* rutile tin(IV) oxide: r2SCAN atomic volume 12.1 Å3/atom; vs expt.: volume = 11.92 Å³/atom (diffraction)
* Al4ScInN6 (P3m1): PET-MAD-S 1.6 (machine-learned potential) lowest optical phonon frequency at Γ (imaginary shown as negative) 68.90 cm⁻¹
* Nb2AlScO8 (Cm): MACE-MPA-0 (machine-learned potential) lowest optical phonon frequency at Γ (imaginary shown as negative) 98.50 cm⁻¹
* Hf2CN (R-3m), -0.75% uniaxial strain along [0001]: PBEsol average transverse strain 0.177 %
* Zn2SSe (P3m1), -1% uniaxial strain along [11-20]: LDA atomic volume 19.9 Å3/atom
* Zn5Hg2S6Te (R3m): PBEsol atomic volume 22.1 Å3/atom
* epsilon-dititanium nitride (P4_2/mnm): MACE-MPA-0 (machine-learned potential) K0 206 GPa
* Ge5C (P-62m), +1% biaxial strain in the (0001) plane: PET-MAD-S 1.6 (machine-learned potential) atomic volume 18.9 Å3/atom
* LiCsSe2 (P6_3/mmc): LDA (remark: doubtful: it includes the strain energy of another functional's geometry) formation energy -0.70 eV per atom
* PdPtCo2 (Cmmm), no spin: TPSS calculated bandgap 0.00 eV
* Ag7Pd (Pmm2): MACE-MPA-0 (machine-learned potential) formation energy -0.02 eV per atom
* Pb7S2Se5 (R-3m): PBEsol atomic volume 28.2 Å3/atom
* Y2LuLaO6 (Pm), -3% uniaxial strain along [010]: r2SCAN (remark: doubtful) electron effective mass 1.01 mₑ
* MgCdSSe (Cm): PBE electron effective mass 0.17 mₑ
* Ge2SiC (P3m1): RPBE (remark: doubtful) near-Fermi-level density of states (DOS, window half-width ≈ 0.2 eV) 0.125 states/eV per atom
* Al3GaAu2 (Pmmm): MS2 near-Fermi-level density of states (DOS, window half-width ≈ 0.2 eV) 0.386 states/eV per atom
* Hf3N2 (R3m), +1.6% biaxial strain in the (10-10) plane: PBEsol near-Fermi-level density of states (DOS, window half-width ≈ 0.2 eV) 0.545 states/eV per atom, E_strain 8.559 meV atom⁻¹, ⟨σ∥⟩ (tension positive) 6.484 GPa
* bismuth sesquioxide (R-3c): HSE03 calculated bandgap 3.00 eV; vs expt.: Bi2O3 (phase not stated): band gap = 2.8 eV (300 K, direct)
* LiGeVO4 (Cmcm): PBE+U formation energy -2.37 eV per atom
* RuHfPb2O6 (P4mm), at 10 GPa: SevenNet-0 (machine-learned potential) atomic volume 13.0 Å3/atom
* CaHfTa2O8 (P2), -0.8% uniaxial strain along [001]: PET-OMAD-S (machine-learned potential) atomic volume 12.2 Å3/atom
* Hf2MgO5 (Cmcm), -1% biaxial strain in the (010) plane: PBEsol electron effective mass 0.50 mₑ
* GaAgCs2F6 (Fm-3m): MACE-MPA-0 (machine-learned potential) lowest optical phonon frequency at Γ (imaginary shown as negative) 65.42 cm⁻¹
* AlB3N4 (Imm2), at 6 GPa: PBE+D3(BJ) atomic volume 8.7 Å3/atom